crystal	symmetry	functional	formation energy per atom [eV per atom]	measured
YTaO4	Cmmm	SevenNet-l3i5 (machine-learned potential)	-3.1	YTaO4 (M' monoclinic, P2/c): formation enthalpy = -2067 kJ/mol (powder, 298 K, oxide melt solution calorimetry with literature oxide enthalpies)
In3PAs2	Imm2	LDA	-0.2	-